Computed values

face-centered cubic gold, (001) surface plane, 14.6-Å-thick slab by DFT (PBE) => vacuum work function 5.11 eV; vs measured: work function = 5.47 eV (fcc, single crystal, (001) face)
Hf2TiC3 [P-3m1], neutral Ti vacancy, 24-atom cell, from the pure elements by DFT (PBE) (remark: doubtful: it includes the strain energy of another functional's geometry) => defect formation energy 8.90 eV
trigonal RhRu2 [P-3m1], (10-10) surface plane, 11.7-Å-thick slab by DFT (PBE) => calculated VBM–CBM gap 0.00 eV
DyMn2Si2 [I4/mmm] by r2SCAN meta-GGA => electronic DOS in a window of about ±0.2 eV centered on the Fermi energy 0.836 states/eV per atom, spin polarization around the Fermi energy -60.28 %, largest atomic spin magnetic moment 4.738 Bohr magnetons
4H-SiC [P63mc], neutral Si interstitial, 32-atom cell, C-rich by PET-OMat-S (machine-learned potential) => defect formation energy 9.03 eV
trigonal MoVSeTe3 [P3m1], Sb(Te) defect (site 1 of 3), sublattice concentration 1/12 by r²SCAN+D3(BJ) => a 3.523 angstrom, c-axis length 13.31 angstrom, average of the 3 shortest interatomic distances from the doping site 2.739 angstrom, per-atom volume change ΔV/V_0 -1.470 %
cubic Ca6N2BiSb [Fm-3m] by HSE06@PBE => calculated VBM–CBM gap 1.33 eV
orthorhombic caesium lead bromide [Pnma], (010) surface plane, 9.0-Å-thick slab by revPBE => VBM depth below vacuum 5.77 eV; vs measured: CsPbBr3 (orthorhombic perovskite, Pnma): ionisation energy = 5.61 eV (film, UPS)
tetragonal NaCuSe [P4/nmm] by r2SCAN meta-GGA => calculated smallest direct gap 0.609 eV
tetragonal Pt4CuAl10 [I4/mmm], neutral v(Al) defect (site 1 of 3), supercell of 30 atoms by DFT (PBE) => average outward displacement of the defect's nearest neighbors 0.022 angstrom, largest displacement of a host atom 0.040 angstrom
rocksalt lithium hydride, (110) surface plane, 14.1-Å-thick slab by DFT (PBEsol) => specific surface energy 0.80 J/m2
PdNiGeSi [P21], (001) surface, 11.1 Å film by DFT (PBEsol) => vacuum work function 4.61 eV
orthorhombic ordered Hf0.75Zr0.25O2 [Pmm2], Y(Hf) defect (site 2 of 2), sublattice concentration 1/6 by DFT (PBEsol) => a 3.599 angstrom, unit cell dimension b 7.242 angstrom, c-axis length 5.159 angstrom, average of the 4 shortest interatomic distances from the doping site 2.243 angstrom, per-atom volume change ΔV/V_0 2.388 %
In2GaP2As [Imm2], (010) surface, 6.1 Å film by DFT (PBEsol) => VBM depth below vacuum 4.90 eV
Al4P2S3, (11-20) thin film, roughly 8 angstroms thick, using the ordered phase's crystallographic axes by DFT (PBE) => a 3.485 angstrom, unit cell dimension b 13.06 angstrom, mean nearest-neighbor separation 2.285 angstrom, vertical distance between the top and bottom atoms 8.689 angstrom
vacancy-ordered double perovskite cesium chlorostannate by r²SCAN+rVV10 => calculated widest DOS gap near the Fermi level E_F 3.070 eV, calculated HOMO-LUMO energy gap ΔE_HL 3.070 eV; vs measured: optical gap = 3.97 eV (cubic vacancy-ordered double perovskite, powder, UV-visible reflectance/absorption)
tetragonal nickel monoselenide [P4/nmm], 2D slab, thickness 1 layer by PBE+D3(BJ) (remark: doubtful) => formation energy from the elements -0.05 eV per atom
cadmium dibromide, In(Cd) defect in a sheet, sublattice concentration 1/12 by r2SCAN meta-GGA => VBM depth below vacuum 5.33 eV
hexagonal CoAg [P-6m2], (11-20) surface plane, 5.3-Å-thick slab by r2SCAN meta-GGA => vacuum work function 4.22 eV
orthorhombic Fe2CoPt [Immm], (010) surface plane, 8.5-Å-thick slab by r2SCAN meta-GGA => vacuum work function 4.91 eV
tungsten(IV) telluride, 2D slab by DFT (PBE) => VBM depth below vacuum 4.68 eV
tetragonal BaCu2As2 [I4/mmm], (101) surface plane, 3.9-Å-thick slab by optB88-vdW => calculated VBM–CBM gap 0.00 eV
NiFe [R-3m], (10-10) surface, 5.8 Å film by DFT (PBE) => mean nearest-neighbor separation 2.449 angstrom, geometric slab thickness excluding atomic radii 4.885 angstrom, separation of the closest pair of atoms 2.433 angstrom
titanium(IV) oxide(B), (001) surface plane, 6.3-Å-thick slab by DFT (PBEsol) => calculated smallest direct gap 2.779 eV; vs measured: bulk TiO2 (anatase, I41/amd): smallest direct gap = 3.98 eV (experiment quoted from earlier work)